We ran MS-B86bl on In3Al2B3P8 (P222) (under biaxial strain of +2% in the (010) plane) and found that its computed energy gap is 0.9 eV.

When unstrained GeBiSbTe4 (trigonal, R-3m) is measured, the band gap is 0.2 eV. We ran HSE06 on GeBiSbTe4 (Cm) (under biaxial strain of -2.4% in the (100) plane) and found that its computed energy gap is 0.4 eV.

When europium oxybromide (P4/nmm) (ε_[001] = +1.6%, uniaxial) is calculated with HSE06+D3(BJ) (remark: doubtful), the computed energy gap is 2.2 eV.

When ordered AlP0.2Sb0.8 (R3m) is calculated with HSE12, the computed energy gap is 1.2 eV.

We ran HSEsol+SOC on Cd4Sb2Se (I4/mmm) and found that its computed energy gap is 0.0 eV.

When Y6In3O2 (I4/mmm) is calculated with SevenNet-l3i5 (machine-learned potential), the volume per atom is 25 A^3/atom.

When ordered CaAl1.5Ga2.5 (Amm2) (+3% biaxial strain parallel to (010), zero out-of-plane strain) is calculated with r²SCAN, the average nearest-neighbor distance ⟨dNN⟩ is 2.762 angstrom, the shortest Ga nearest-neighbour distance is 2.560 angstrom and the longest Ga bond length in the first coordination shell is 2.664 angstrom.

When Mg4AgAl3 (P4/mmm) is calculated with r²SCAN, the bulk modulus B0 is 62 GPa.

Experiment gives S2As2O9 (P21/c) at ambient pressure a volume of 14.13 Å³/atom (diffraction). We ran rVV10 on S2As2O9 (P21/c) (at 2 GPa) and found that its volume per atom is 13 A^3/atom.

When ordered Mo0.5W0.5Ir3Ge4 (R3) (at 8 GPa) is calculated with r²SCAN, the computed energy gap is 0.0 eV.

When intermetallic Sc3VCo4 (P4/mmm) is calculated with BEEF-vdW, the N(E) within ~0.2 eV of EF is 0.835 states/eV per atom.

When Rb2CdGeSe4 (I-4) is calculated with PET-MAD-S 1.6 (machine-learned potential), the ΔEf is -1.0 eV/atom.

When barium uranium lithium sulfide (Ba2ULi2S5) (C2/m) is calculated with HSE06, the magnetic moment per atom is 0.2 μB/atom.

We ran MACE-MPA-0 (machine-learned potential) on La6As2P3Te (C2/m) and found that its isotropic shear modulus μ (Hill approximation) is 41.81 GPa, its Young's modulus E in the Hill approximation is 103.4 GPa, its Poisson's ratio (Hill) is 0.237, its polycrystalline longitudinal elastic wave velocity vl is 4.627 km s⁻¹, its aggregate shear-wave velocity VS is 2.716 km s⁻¹ and its elastic-constant Debye temperature TD is 290.5 K.

We ran PBEsol on LiH3N3C3O3Cl (R3m) and found that its isotropic shear modulus μ (Hill approximation) is 7.59 GPa, its Young's modulus E in the Hill approximation is 20.79 GPa, its stiffness matrix element C11 is 87.79 GPa, its stiffness matrix element C12 is 57.77 GPa and its stiffness matrix element C13 is 6.48 GPa.

When ordered Cd0.25Hg0.75S (P-43m) (under biaxial strain of -3% in the (110) plane) is calculated with HSE06, the computed energy gap is 0.8 eV.

We ran r²SCAN on NaH6PO6 (P212121) (at 2.5 GPa) (remark: without LO-TO splitting) and found that its highest phonon wavenumber at q = 0 (without LO–TO splitting) is 3714 cm^-1.

We ran LDA on C6Br6 (P21/c) and found that its volume per atom is 19 A^3/atom.

When HfGeO4 (I41/a) is measured, the volume is 10.34 Å³/atom (diffraction). We ran PBEsol on hafnium germanate (Cmmm) and found that its volume per atom is 11 A^3/atom.

When ordered Ga0.75Al0.25Sb (Amm2) is calculated with PBEsol, the volume per atom is 29 A^3/atom.

When Hg3S2Se (P63mc) is calculated with PET-OMat-S (machine-learned potential), the volume per atom is 28 A^3/atom.

When Sr3SnTe4 (Pmm2) is calculated with HSE06, the computed energy gap is 1.3 eV.

When Cs2HfF4I2 (I4/mmm) is calculated with PBEsol, the volumetric mass density is 4.344 g/cm^3, the average nearest-neighbor distance ⟨dNN⟩ is 2.394 angstrom, the cell parameter a is 5.776 angstrom, the unit cell dimension c is 17.74 angstrom and the mean first-shell distance ⟨R⟩ for the I site is 2.897 angstrom.

When Hf4MoCN4 (I4mm) is calculated with PBEsol+DMFT, the long-time d-shell moment in the paramagnet (maximum over sites) is 0.369 Bohr magnetons, the maximum short-time (τ = 0) d-shell moment is 1.665 Bohr magnetons and the ratio of the quasiparticle effective mass to the band mass is 1.198.